First-principles data

[r2SCAN+D3(BJ)] C8H7BrO2 [P-1], biaxial ε_∥ = +2%, (001) plane: cell parameter a = 7.218 Å, b-axis length = 7.807 Å, unit-cell parameter c = 7.649 Å, calculated density = 1.864 g/cm³, nearest-neighbor distance averaged over all atoms = 1.186 Å, shortest C–neighbor distance in the first coordination shell = 1.081 Å; vs observed: C8H7BrO2 (P-1): a = 7.11, b = 7.747, c = 7.835 Å (single crystal, 173 K, single-crystal X-ray diffraction, on the paper's own axes)
[r2SCAN] ZnMoO2 [R-3m]: cell parameter a = 2.795 Å, unit-cell parameter c = 20.78 Å, calculated density = 6.848 g/cm³, nearest-neighbor distance averaged over all atoms = 2.097 Å
[r2SCAN] Fe3NiO6 [Cmmm], -3% strain applied along the [001] axis: cell parameter a = 7.313 Å, b-axis length = 9.699 Å, unit-cell parameter c = 2.854 Å, calculated density = 5.287 g/cm³, nearest-neighbor distance averaged over all atoms = 1.854 Å, shortest Fe–neighbor distance in the first coordination shell = 1.783 Å
[r2SCAN] InCuSTe [R3m]: cell parameter a = 4.209 Å, unit-cell parameter c = 20.29 Å, calculated density = 5.411 g/cm³, nearest-neighbor distance averaged over all atoms = 2.445 Å
[r2SCAN] Ni3Co5 [Cmmm]: cell parameter a = 6.926 Å, b-axis length = 7.093 Å, unit-cell parameter c = 3.462 Å, calculated density = 9.192 g/cm³, nearest-neighbor distance averaged over all atoms = 2.443 Å, shortest Ni–neighbor distance in the first coordination shell = 2.428 Å
[r2SCAN] UH2O4 [Cmce]: cell parameter a = 4.231 Å, b-axis length = 10.31 Å, unit-cell parameter c = 6.898 Å, calculated density = 6.711 g/cm³, nearest-neighbor distance averaged over all atoms = 1.323 Å; vs observed: a = 4.242, b = 10.302, c = 6.868 Å (single crystal, single-crystal X-ray diffraction, on the paper's own axes), density 6.73 g/cm³ (α)
[r2SCAN] rutile MgF2 [P42/mnm], -1% biaxial strain in the (001) plane: cell parameter a = 4.559 Å, unit-cell parameter c = 3.055 Å, calculated density = 3.259 g/cm³, nearest-neighbor distance averaged over all atoms = 1.954 Å, shortest Mg–neighbor distance in the first coordination shell = 1.954 Å, longest center-to-vertex distance in the Mg coordination polyhedron = 1.986 Å; vs observed: unstrained MgF2 (sellaite, P42/mnm): density 3.148 g/cm³ (artificial material); unstrained MgF2 (tetragonal, P42/mnm): a = 4.623, c = 3.052 Å (298 K)
[r2SCAN+D3(BJ)] copper gallium telluride [Pm], biaxial ε_∥ = +0.8%, (001) plane: cell parameter a = 4.182 Å, b-axis length = 4.153 Å, unit-cell parameter c = 6.022 Å, calculated density = 6.171 g/cm³, nearest-neighbor distance averaged over all atoms = 2.637 Å, shortest Ga–neighbor distance in the first coordination shell = 2.632 Å; vs observed: unstrained CuGaTe2 (chalcopyrite, I-42d): density 5.99 g/cm³
[r2SCAN] WTi2VO8 [P2/m]: cell parameter a = 4.642 Å, b-axis length = 2.943 Å, unit-cell parameter c = 9.362 Å, calculated density = 5.954 g/cm³, nearest-neighbor distance averaged over all atoms = 1.915 Å, interaxial angle β in the conventional cell = 90.87 °
[r2SCAN] Zn3Hg3CdTe7 [R3m], biaxial ε_∥ = +1.2%, (0001) plane: cell parameter a = 4.556 Å, unit-cell parameter c = 76.99 Å, calculated density = 6.492 g/cm³, nearest-neighbor distance averaged over all atoms = 2.736 Å, shortest Cd–neighbor distance in the first coordination shell = 2.818 Å, longest center-to-vertex distance in the Cd coordination polyhedron = 2.824 Å
[HSE06] Sr2VInAl2S8 [P-42m]: cell parameter a = 7.509 Å, unit-cell parameter c = 6.188 Å, calculated density = 3.100 g/cm³, nearest-neighbor distance averaged over all atoms = 2.403 Å
[r2SCAN] NiAs-type AlAs [P63/mmc], -2% biaxial strain in the (0001) plane: cell parameter a = 3.686 Å, unit-cell parameter c = 5.997 Å, calculated density = 4.796 g/cm³, nearest-neighbor distance averaged over all atoms = 2.603 Å, shortest As–neighbor distance in the first coordination shell = 2.603 Å, longest center-to-vertex distance in the As coordination polyhedron = 2.603 Å; vs observed: unstrained AlAs (zincblende, F-43m): density 3.76 g/cm³